Calculated properties

- Mo2Ti [I4/mmm, no. 139]: DFT-PBEsol (remark: without LO-TO splitting) highest Γ-point phonon frequency 264 cm⁻¹
- TiNi2Zr [Fm-3m]: SevenNet-0 (machine-learned potential) (remark: without LO-TO splitting) highest Γ-point phonon frequency 188 cm⁻¹
- rocksalt zinc oxide [Fm-3m, no. 225]: DFT-PBEsol (remark: without LO-TO splitting) highest Γ-point phonon frequency 237 cm⁻¹ [experiment: ZnO (P63mc): highest zone-centre phonon 552 cm⁻¹ (the silent B1 mode, at 10 K, by inelastic neutron scattering, on a single crystal)]
- ZnCdO2 [P-4m2, no. 115]: PET-OMAD-S (machine-learned potential) (remark: without LO-TO splitting) highest Γ-point phonon frequency 491 cm⁻¹
- IrMoWTa [F-43m, no. 216]: DFT-PBEsol (remark: without LO-TO splitting) highest Γ-point phonon frequency 215 cm⁻¹
- wurtzite beryllium oxide: DFT-PBEsol (remark: without LO-TO splitting) highest Γ-point phonon frequency 879 cm⁻¹ [experiment: highest zone-centre phonon 1097 cm⁻¹ (bromellite, Raman)]
- IrAsSe [P2_13, no. 198]: PET-OMAD-S (machine-learned potential) (remark: without LO-TO splitting) highest Γ-point phonon frequency 268 cm⁻¹
- CoZrAs [F-43m, no. 216]: PET-OMat-S (machine-learned potential) (remark: without LO-TO splitting) highest Γ-point phonon frequency 246 cm⁻¹
- Al2PSb [R3m, no. 160]: DFT-PBEsol (remark: without LO-TO splitting) highest Γ-point phonon frequency 414 cm⁻¹
- Cr3Si-type Nb3Sb: DFT-PBEsol (remark: without LO-TO splitting) highest Γ-point phonon frequency 250 cm⁻¹ [experiment: highest zone-centre phonon 264.6 cm⁻¹ (single crystal, 33 K, Raman scattering)]
- Co6WTi [P-6m2, no. 187]: DFT-r2SCAN (remark: without LO-TO splitting) highest Γ-point phonon frequency 319 cm⁻¹
- NiHfGe [F-43m, no. 216]: DFT (LDA) (remark: without LO-TO splitting) highest Γ-point phonon frequency 255 cm⁻¹
- antifluorite Li2Se [Fm-3m]: DFT-PBEsol (remark: without LO-TO splitting) highest Γ-point phonon frequency 352 cm⁻¹
- NiAs-type scandium monotelluride, -2.4% uniaxial strain along [0001]: MACE-MPA-0 (machine-learned potential) (remark: without LO-TO splitting) highest Γ-point phonon frequency 185 cm⁻¹
- wurtzite BP [P63mc], +2% biaxial strain in the (0001) plane, other dimensions held: DFT-PBEsol (remark: without LO-TO splitting) highest Γ-point phonon frequency 781 cm⁻¹ [experiment: unstrained BP (zinc blende, F-43m): highest zone-centre phonon 794 cm⁻¹ (300 K, Raman scattering)]
- titanium trialuminide [P4/mmm, no. 123]: DFT-PBEsol (remark: without LO-TO splitting) highest Γ-point phonon frequency 289 cm⁻¹
- NbTa2N3 [R32, no. 155]: MACE-MPA-0 (machine-learned potential) (remark: without LO-TO splitting) highest Γ-point phonon frequency 527 cm⁻¹
- rutile zinc fluoride, +3% biaxial strain in the (001) plane: DFT-PBEsol (remark: without LO-TO splitting) highest Γ-point phonon frequency 476 cm⁻¹ [experiment: unstrained ZnF2 (rutile, P42/mnm): highest zone-centre phonon 522 cm⁻¹ (single crystal, B2g, Raman)]
- ZnSnO2 [I-42d, no. 122]: SevenNet-0 (machine-learned potential) (remark: without LO-TO splitting) highest Γ-point phonon frequency 471 cm⁻¹
- TaNbC2 [P-6m2]: PET-OMAD-S (machine-learned potential) (remark: without LO-TO splitting) highest Γ-point phonon frequency 656 cm⁻¹
- Mg3STe2 [I-4m2]: PBEsol+D3 (remark: without LO-TO splitting) highest Γ-point phonon frequency 329 cm⁻¹
- Mo2GeSi [Fm-3m, no. 225]: SevenNet-0 (machine-learned potential) (remark: without LO-TO splitting) highest Γ-point phonon frequency 257 cm⁻¹
- antifluorite lithium sulfide, at 15 GPa: DFT-PBEsol (remark: without LO-TO splitting) highest Γ-point phonon frequency 509 cm⁻¹ [experiment: Li2S (Fm-3m) at ambient pressure: highest zone-centre phonon 373 cm⁻¹ (powder, Raman spectroscopy)]
- AgAl [P2/m]: DFT-PBEsol (remark: without LO-TO splitting) highest Γ-point phonon frequency 269 cm⁻¹